DFT results

zinc-blende cadmium(II) telluride [F-43m], shear strain of +4.5% between the [110] and [001] directions by GW (G₀W₀@PBE) → theoretical minimum direct energy gap 1.306 eV; vs experiment: unstrained CdTe (zincblende, F-43m): band gap = 1.49 eV (298 K, direct)
39R-carborundum, +4.5% biaxial strain parallel to (0001) by vdW-DF-cx → theoretical minimum direct energy gap 2.765 eV; vs experiment: unstrained SiC (3C, F-43m): smallest direct gap = 6.0 eV (298 K)
HgZn3S2Se2 [Cm], -1.5% uniaxial strain along [100] by HSE06@PBE → theoretical minimum direct energy gap 1.455 eV
Hg3Zn2Se2Te3 [R3m], uniaxial strain ∥ [11-20]: +2.4%, transverse dimensions constant by DFT (LDA) (remark: doubtful: the gap is so narrow that the bands may be crossed or inverted) → theoretical minimum direct energy gap 0.066 eV
w-aluminium nitride, at the lattice parameters of GaN by DFT (PBEsol) → theoretical minimum direct energy gap 3.488 eV; vs experiment: unstrained AlN (wurtzite, P63mc): band gap = 6.2 eV (300 K, direct)
BaSrHf2O6 [P4/mmm], under uniaxial strain of -1% in the [001] direction by DFT (PBEsol) → theoretical minimum direct energy gap 3.900 eV
SnZnO2 [Pm], under an applied pressure of 1.5 GPa by hybrid DFT (HSE06) → theoretical minimum direct energy gap 0.938 eV
Mg3CdO4 [Pm-3m], -0.5% biaxial strain in the (111) plane by hybrid DFT (HSE06) → theoretical minimum direct energy gap 4.534 eV
Zn2GaIn3O8 [Cm] by DFT (PBE) → theoretical minimum direct energy gap 0.831 eV
SnGe3TeSe3 [Pm], +1.6% biaxial strain parallel to (001) by HSE06@PBE → theoretical minimum direct energy gap 1.187 eV
MgTe [F-43m] by BLYP → theoretical minimum direct energy gap 2.318 eV; vs experiment: band gap = 3.6 eV
ZrSn4S10 [P-3m1], +1.6% biaxial strain in the (0001) plane, other dimensions held by GLLB-SC → theoretical minimum direct energy gap 2.533 eV
GeSi2O6 [C222], under uniaxial strain of -0.5% in the [100] direction by HSE06@PBE → theoretical minimum direct energy gap 6.726 eV
zinc-blende ZnSe [F-43m], +2.4% uniaxial strain along [110] by DFT (PBEsol) → theoretical minimum direct energy gap 1.131 eV; vs experiment: unstrained ZnSe (F-43m): band gap = 2.8 eV (0 K)
W3MoSe4Te3S [Pm], shear strain of +2.25% between the [100] and [010] directions by hybrid DFT (HSE06) → theoretical minimum direct energy gap 1.249 eV
In2PSb [P-4m2], at 3 GPa by hybrid DFT (HSE06) → theoretical minimum direct energy gap 0.380 eV